First-principles data

| Crystal | Space group | Case | Theory | Remark | Result | lab value |
|---|---|---|---|---|---|---|
| CaLaAgSi3 | Fmmm | As substituting for Si (site 1 of 2), 1 in 12 | DFT-r2SCAN | - | substitution energy -0.20 eV | - |
| trigonal CrSeBr | P3m1, no. 156 | freestanding sheet, 1L | rVV10 | - | calculated band gap 1.45 eV | - |
| Ga4AlN5 | Imm2 | O substituting for N (next to 4 Ga), 1 in 25 | PBEsol+D3 | doubtful: it includes the strain energy of another functional's geometry | substitution energy -0.40 eV | - |
| orthorhombic Ta$_{13}$W$_{3}$ | Amm2, no. 38 | neutral vacancy on the tantalum sublattice (VTa) (site 3 of 7), 32-atom simulation cell, Ta-rich chemical potentials | DFT-PBEsol | - | formation energy 3.58 eV | - |
| tetragonal Cs$_{3}$MnI$_{5}$ | I4/mcm, no. 140 | - | DFT-PBEsol | - | largest spin moment on one atom 4.309 μB | - |
| tetragonal Tl$_{2}$SeI$_{4}$(101) slab | I4/mmm, no. 139 | film thickness 11.7 Å | HISS | - | ionization potential 6.16 eV | - |
| hexagonal BaAuSn(11$\bar{2}$0) slab | P$\bar{6}$m2, no. 187 | film thickness 12.2 Å | DFT-HSE06 | - | calculated band gap 0.00 eV | - |
| monoclinic Al$_{8}$As$_{3}$Sb$_{5}$ | Pm, no. 6 | bismuth substitutional on antimony (BiSb) (site 2 of 4), site fraction 1/20 | DFT (LDA) | doubtful: it includes the strain energy of another functional's geometry | substitution energy 0.46 eV | - |
| hexagonal BaPt$_{2}$In(10$\bar{1}$0) slab | P6$_{3}$/mmc, no. 194 | film thickness 12.0 Å | optB88-vdW | - | calculated band gap 0.00 eV | - |
| tetragonal CaLa$_{2}$Cu$_{2}$O$_{6}$(101) slab | I4/mmm, no. 139 | film thickness 11.1 Å | DFT-HSE06 | doubtful: it includes the strain energy of another functional's geometry | surface energy 0.85 J/m2 | - |
| hexagonal Ca$_{3}$Ag$_{3}$AsSb$_{2}$(10$\bar{1}$0) slab | P$\bar{6}$2m, no. 189 | film thickness 19.0 Å | DFT-r2SCAN | - | mean distance to the nearest neighbour 2.885 Å; distance between the film's outermost nuclei 17.82 Å; shortest distance between two atoms 2.776 Å | - |
| cubic ZrCo$_{4}$Au | F$\bar{4}$3m, no. 216 | - | WC | - | density of states within about 0.4 eV of the Fermi level 1.280 states/eV per atom; spin polarisation near the Fermi level -65.39 %; largest spin moment on one atom 1.325 μB | - |
| Sc8As4S3 | C2/m | - | AM05 | - | density of states within about 0.4 eV of the Fermi level 0.423 states/eV per atom | - |
| orthorhombic ScPt$_{2}$Si(110) slab | Cmcm, no. 63 | film thickness 3.4 Å | SevenNet-0 (machine-learned potential) | - | surface energy 1.45 J/m2 | - |
| monoclinic W$_{2}$S$_{3}$Te | P2/m, no. 10 | freestanding sheet, number of layers: 2 | HSE06+D3 | - | electron effective mass 0.53 m_e | - |
| tetragonal Ir$_{2}$NiO$_{6}$(001) slab | P4$_{2}$/mnm, no. 136 | film thickness 13.9 Å | DFT-PBEsol | - | density of states within about 0.2 eV of the Fermi level 0.602 states/eV per atom; spin polarisation near the Fermi level -5.87 %; largest spin moment on one atom 1.207 μB | - |
| Ni3Ti-type TiPd$_{3}$ | - | vanadium substitutional on titanium (site 2 of 2), site fraction 1/12 | DFT-r2SCAN | doubtful: the run may have ended in a false, metastable or unconverged electronic or spin state | density of states within about 0.4 eV of the Fermi level 0.357 states/eV per atom; spin polarisation near the Fermi level 25.06 %; net spin moment of the cell 2.607 μB; largest spin moment on one atom 2.143 μB | - |
| InAu3Sn3 | R-3 | - | DFT-PBEsol | - | formation energy -0.11 eV/atom | - |
| orthorhombic SrCaMgP$_{2}$(010) slab | Cmc2$_{1}$, no. 36 | film thickness 8.2 Å | DFT-r2SCAN | - | surface energy 0.94 J/m2 | - |
| SrY2O4 | Fd-3m | Ca substituting for Y, 1 in 8 | r²SCANh | - | calculated widest gap near the Fermi level 4.638 eV; calculated gap between filled and empty levels 0.000 eV; net spin moment of the cell 1 μB; largest spin moment on one atom 0.149 μB | undoped SrY2O4 (Pnma): band gap 6.1 eV (vacuum-ultraviolet reflectance) |
| triclinic Cs$_{2}$GeSe$_{4}$ | P$\bar{1}$, no. 2 | neutral vacancy on the cesium sublattice (VCs) (site 2 of 2), 28-site supercell | MGGAC | - | calculated widest gap near the Fermi level 2.736 eV; calculated gap between filled and empty levels 0.000 eV | - |
| Na2PbI4 | Cmmm | - | HSE12s | - | calculated widest gap near the Fermi level 3.539 eV; calculated gap between filled and empty levels 3.539 eV; shear modulus (Hill average) 6.21 GPa; Young's modulus (Hill average) 15.55 GPa; Poisson's ratio (Hill average) 0.253 | - |
| MgZrRhIn | F-43m | (110) surface, 11.6 Å film | DFT-HSE06 | - | work function 3.83 eV | - |
| cubic Laves phase NbCo$_{2}$ | - | bismuth substitutional on niobium (BiNb), site fraction 1/8 | DFT-r2SCAN | - | density of states within about 0.4 eV of the Fermi level 1.361 states/eV per atom | - |
| orthorhombic Ca$_{2}$Ir$_{2}$Ga | Immm, no. 71 | - | DFT-PBEsol | - | lowest optical phonon at the zone centre (negative if imaginary) 86.63 cm⁻¹ | - |
| monoclinic H$_{4}$CrO$_{2}$Cl$_{2}$ | C2/m, no. 12 | fluorine substitutional on oxygen (FO), site fraction 1/6 | DFT-HSE06 | not the ground state | net spin moment of the cell 13 μB | - |
| monoclinic LiZnCl$_{3}$ | C2/m, no. 12 | neutral interstitial xenon atom (Xe$_{i}$), 30-atom cell, μ$_{i}$ = μ$_{i}$(pure element) | r²SCAN+D4 | doubtful: it includes the strain energy of another functional's geometry | formation energy 2.11 eV | - |
| rhombohedral Ti$_{2}$AlC(11$\bar{2}$0) slab | R3m, no. 160 | film thickness 9.1 Å | DFT (LDA) | - | work function 3.15 eV | - |
| monoclinic Hf$_{2}$Se$_{3}$Te | Cm, no. 8 | neutral interstitial copper atom (Cu$_{i}$), 36-site supercell | r²SCAN+D3(BJ) | - | largest shift of a host atom 0.158 Å | - |
| hexagonal Hf$_{3}$Ir$_{2}$RhAl$_{3}$ | P$\bar{6}$2m, no. 189 | - | MACE-MPA-0 (machine-learned potential) | - | shear modulus (Hill average) 50.75 GPa; Young's modulus (Hill average) 138.5 GPa; elastic constant C11 262.3 GPa; elastic constant C12 140.0 GPa; elastic constant C13 162.4 GPa; elastic constant C33 161.2 GPa | - |
| Mg2CdHgSe4 | P3m1 | Li substituting for Cd, 1 in 4 | DFT-r2SCAN | doubtful: the moment doesn't fit the electron count, so bands are partly filled on this k-mesh | calculated widest gap near the Fermi level 1.106 eV; calculated gap between filled and empty levels 0.000 eV | - |
| cubic TiW$_{3}$ | Fm$\bar{3}$m, no. 225 | - | DFT-r2SCAN | - | density of states within about 0.4 eV of the Fermi level 0.802 states/eV per atom | - |